Computed values

* Li2InGaSeTe3 (P1), at a pressure of 6 GPa: DFT-HSE06 atomic volume 22.2 Å^3/atom
* antiperovskite Mg3NSb: DFT (LDA) atomic volume 16.3 Å^3/atom
* TaNbBi2 (Pmm2), +2% biaxial strain in the (010) plane: DFT-HSE06 atomic volume 22.8 Å^3/atom
* La6LuScO2 (Fm-3m), under biaxial strain of -0.5% in the (001) plane: r²SCAN+D3(BJ) atomic volume 26.6 Å^3/atom
* Pb3SnS4 (R-3m), +2.4% biaxial strain in the (0001) plane: DFT-HSE06 atomic volume 26.7 Å^3/atom
* MoPAs (Cmc2_1): DFT (LDA) atomic volume 15.3 Å^3/atom
* WSSe (P-3m1): r²SCAN+rVV10 atomic volume 19.3 Å^3/atom
* Li4Cl3Br (Pm-3m), under biaxial strain of +1.2% in the (001) plane: DFT-r2SCAN atomic volume 18.0 Å^3/atom
* Ta2O5 (C2/m), at 6 GPa: MS2 atomic volume 13.1 Å^3/atom [measured: Ta2O5 (Pmmm) at ambient pressure: volume = 12.73 Å³/atom (diffraction)]
* ZrV3C4 (Pmm2): vdW-DF-C09 atomic volume 12.3 Å^3/atom
* AuIrO2 (P6_3/mmc): SevenNet-l3i5 (machine-learned potential) atomic volume 13.9 Å^3/atom
* CaO2 (Pna2_1), under biaxial strain of -2% in the (001) plane: DFT-r2SCAN atomic volume 12.1 Å^3/atom
* Rb2Zn2OSe2 (C2/m): HISS atomic volume 24.0 Å^3/atom
* L12 Pt3In: r²SCAN-L atomic volume 16.6 Å^3/atom [measured: volume = 15.86 Å³/atom (diffraction)]
* Cr3N2 (R-3m), under uniaxial strain of -1.6% in the [1-100] direction: r²SCAN+rVV10 atomic volume 8.6 Å^3/atom
* VIr2Zn (P4/mmm), at a pressure of 8 GPa: DFT-HSE06 atomic volume 13.3 Å^3/atom
* ErAuCu4 (F-43m), -1.2% biaxial strain in the (001) plane: CHGNet 0.3.0 (machine-learned potential) atomic volume 14.8 Å^3/atom
* Ba2MgP2 (Cmc2_1): PET-MAD-S 1.6+D3(BJ) (machine-learned potential) atomic volume 30.0 Å^3/atom
* SrGaPO (P3m1): DFT-PBEsol atomic volume 19.2 Å^3/atom
* HgS (P4_2/mnm): DFT-HSE06 atomic volume 27.4 Å^3/atom [measured: HgS (F-43m): volume = 25.05 Å³/atom (diffraction)]
* LaHfPd2 (P4/mmm): DFT-PBEsol atomic volume 20.5 Å^3/atom
* CdZnS2 (R3m), -1.6% uniaxial strain along [0001]: DFT-r2SCAN atomic volume 22.3 Å^3/atom
* RbHgInF6 (P312): DFT-PBEsol atomic volume 19.7 Å^3/atom
* TiMoS4 (Pm): GFN1-xTB (tight binding) (remark: doubtful: it relaxed to a cell whose proportions differ from the given one's by over 8%) atomic volume 17.4 Å^3/atom